DFT results

Al2 As3 Ga1 (space group I-4m2) by PBE (remark: doubtful: it includes the strain energy of another functional's geometry) -> E_form -0.4 eV per atom
BiSbSe2Te (space group R3m), sheet, 1 layer by PBE+D3(BJ) -> E_form -0.2 eV per atom
BaCaSn2O6 (space group I-42m) by r2SCAN+D3(BJ)-ATM -> E_form -2.5 eV per atom
Ga1 Hf1 Rh1 (space group P-62m) by PBE -> E_form -0.8 eV per atom
Pt2GeSi (space group Pmma) by PBE -> E_form -0.5 eV per atom
C2 Si1 Sn1 (space group Imm2) by PBE -> E_form 0.7 eV per atom
Al12 Mo1 (space group Im-3) by SevenNet-0 (machine-learned potential) -> E_form -0.1 eV per atom
Ge1 Hf2 N8 Si3 (space group Pm) by PBEsol -> E_form -1.0 eV per atom
Ag3 S2 Ta1 Te2 (space group Cmm2) by LDA -> E_form -0.3 eV per atom
Ge6 S3 Se5 Sn2 (space group Pm), two-dimensional crystal, 1-layer slab by LDA -> E_form -0.2 eV per atom
Ge2 S1 Se1 (space group P21/m) by PBE (remark: doubtful: it includes the strain energy of another functional's geometry) -> E_form -0.2 eV per atom
CsCl-type rhodium aluminide by PET-MAD-S 1.6 (machine-learned potential) -> E_form -1.2 eV per atom; vs lab value: formation enthalpy -212.7 kJ/mol (powder, direct synthesis calorimetry)
Fe2 Ni3 Pt1 (space group P4/mmm) by PBEsol -> E_form 0.0 eV per atom
Ge3 N8 Si2 Sn1 (space group Pm) by PET-OMat-S (machine-learned potential) -> E_form -0.3 eV per atom
Ir1 Ni1 Si2 (space group Pmn21) by PBE -> E_form -0.6 eV per atom
Al1 In1 N2 (space group I-42d) by r2SCAN (remark: doubtful: it includes the strain energy of another functional's geometry) -> E_form -0.9 eV per atom
InGa2Al2As5 (space group Imm2) by TPSS (remark: doubtful: it includes the strain energy of another functional's geometry) -> E_form -0.3 eV per atom
hexagonal tantalum disilicide by PBEsol -> E_form -0.6 eV per atom; vs lab value: formation enthalpy -0.402 eV/atom (298 K)
Bi1 Sb3 Te6 (space group Cm) by PBEsol+D3 (remark: doubtful: it includes the strain energy of another functional's geometry) -> E_form -0.2 eV per atom
Ge1 Se1 Sn2 Te2 (space group P3m1) by PBE (remark: doubtful: it includes the strain energy of another functional's geometry) -> E_form -0.2 eV per atom
As2 Sb2 Se1 Te5 (space group Pm), two-dimensional crystal, 1-layer slab by PBE+D3(BJ) -> E_form 0.0 eV per atom
Cu5 Mg3 (space group Amm2) by PET-MAD-S 1.6 (machine-learned potential) -> E_form 0.0 eV per atom
C3 Ge1 O16 Si4 (space group C2) by PBE -> E_form -1.9 eV per atom
Cl1 H2 Li1 O1 (space group Cmcm) by PBE+D2 (remark: doubtful: it includes the strain energy of another functional's geometry) -> E_form -1.5 eV per atom; vs lab value: formation enthalpy -712.5 kJ/mol (powder, 298.15 K, National Bureau of Standards evaluation of thermochemical measurements)